Simulation summary

compound & symmetry & system & theory & volume [A^3/atom] & expt. \\
\hline
NbRu2Al & Fm-3m & +1% uniaxial strain along [111] & r2SCAN meta-GGA & 14.6 & unstrained NbRu2Al (Fm-3m): volume 14.43 Å³/atom (diffraction) \\
RuAuZn2 & Fm-3m & - & DFT-LDA & 13.6 & - \\